Computed values

crystal, symmetry, system, functional, remark, result, experiment
GaAlAs2, R3m, -2.4% biaxial strain in the (0001) plane, DFT-PBEsol, without LO-TO splitting, maximum zone-center phonon frequency (no LO-TO splitting) 380 cm⁻¹, -
TiPTe3, R-3, -, DFT-HSE06, -, maximum atom-resolved spin moment 1.061 μ_B, -
CBTSe, Ama2, under biaxial strain of -2% in the (001) plane, DFT-PBE, -, electron effective mass m* 0.12 m₀, -
TiVO4, P-421m, under biaxial strain of +1% in the (001) plane, LAK, -, magnetic moment per atom 0.17 μ_B/atom, -
GeSiS4, I-4, +2.4% uniaxial strain along [110], DFT-PBE, -, calculated E_g (direct) 2.505 eV, -
palladium sulfide, P63mc, -, DFT-r2SCAN, -, cell volume per atom 19.1 A^3/atom, PdS (P42/m): volume = 17.07 Å³/atom (diffraction)
ordered Hg0.5Mg0.5Se0.5Te0.5, Pmm2, -, PET-OMat-S (machine-learned potential), -, cell volume per atom 32.1 A^3/atom, -
WTiO4, Cmmm, -, CHGNet 0.3.0 (machine-learned potential), doubtful: it relaxed to a cell whose proportions differ from the given one's by over 8%, lowest Γ-point phonon frequency excluding acoustic modes (imaginary reported as negative) -186.0 cm⁻¹, -